Simulation summary

At the r2SCAN level, Nd4InSe3 [I4/mmm] shows a bulk modulus of 67 GPa.
At the r²SCAN+rVV10 level, Ba2ZnTeO6 [Fm-3m] shows a bulk modulus of 138 GPa. When Ba2ZnTeO6 (12-layer polytype, R-3m) is measured, the bulk modulus is 108 GPa (powder, synchrotron X-ray diffraction in a diamond anvil cell with neon).